Ti3SnO8 in P-421m
functional: DFT (r2SCAN)
volume: 10.8 Å³ per atom

CdNi₂TeO₆ in No. 146
functional: DFT (r2SCAN)
volume: 11.2 Å³ per atom

Co₃Pd₅ in No. 123
functional: DFT (r2SCAN)
volume: 13.5 Å³ per atom

columbite-type magnesium metavanadate
functional: SCAN
volume: 10.0 Å³ per atom
experiment: MgV2O6 (C2/m): volume 11.28 Å³/atom (diffraction)

Sr4TiN4 in P-1
functional: DFT (r2SCAN)
volume: 18.4 Å³ per atom

KAuSe in No. 63, non-spin-polarized
functional: r2SCAN+rVV10
volume: 28.5 Å³ per atom
experiment: KAuSe (Cmcm): volume 29.27 Å³/atom (diffraction)

Fe₃NiP₂ in No. 38
functional: DFT (r2SCAN)
volume: 11.0 Å³ per atom

Heusler LiAg₂Sn in No. 225
functional: DFT (r2SCAN)
volume: 18.1 Å³ per atom
experiment: volume 17.90 Å³/atom (293 K, diffraction)

GeSi₂₃O₄₈ in No. 65, non-spin-polarized
functional: DFT (r2SCAN)
volume: 7.9 Å³ per atom

Zr₂Fe₃Ni₄ in No. 12
functional: DFT (r2SCAN)
volume: 13.3 Å³ per atom

ReIrGa₂ in No. 225
functional: DFT (r2SCAN)
volume: 14.0 Å³ per atom

HgInGaS₄ in No. 82
functional: DFT (r2SCAN)
volume: 24.9 Å³ per atom

CaNi₂Si₃ in No. 139
functional: DFT (r2SCAN)
volume: 15.3 Å³ per atom

AlSb2Se2Cl4 in P-1
functional: r2SCAN+rVV10
volume: 28.4 Å³ per atom

Y₁₅GaGe₁₆O₅₆ in No. 8
functional: DFT (r2SCAN)
volume: 11.0 Å³ per atom

Nb4AgC2 in Cmcm
functional: DFT (r2SCAN)
volume: 14.5 Å³ per atom

Cu₃Te₂Se in No. 44
functional: r2SCAN+rVV10
volume: 22.8 Å³ per atom

ErFe3Ge2 in P63/mmc
functional: DFT (r2SCAN)
volume: 15.6 Å³ per atom

Ca₈La₈Fe₈Sn₇SiO₄₈ in No. 1
functional: r2SCAN+U
volume: 12.2 Å³ per atom

CaMg7Cd16Se16S8 in Pm
functional: HSEsol
volume: 26.3 Å³ per atom

antiperovskite Sr₃GeO in No. 62
functional: hybrid DFT (HSE06)
volume: 25.8 Å³ per atom
experiment: volume 25.73 Å³/atom (diffraction)

ScTaN₂ in No. 194
functional: hybrid DFT (HSE06)
volume: 10.6 Å³ per atom

Ca₃Pt₂Ga in No. 227
functional: DFT (r2SCAN)
volume: 22.3 Å³ per atom

praseodymium stannate in No. 227
functional: r2SCAN+rVV10
volume: 13.7 Å³ per atom